compound	space group	case	method	remark	result	expt.
Cd3ZnS4	R3m	In-on-Zn substitution, 1 in 4	PBEsol	doubtful	substitution energy 1.02 eV	-
HfSiO4	I41md	-	PBEsol	-	formation enthalpy -3.07 eV/atom	HfSiO4 (I41/amd): formation enthalpy = -2050 kJ/mol (powder, 298 K, drop solution calorimetry)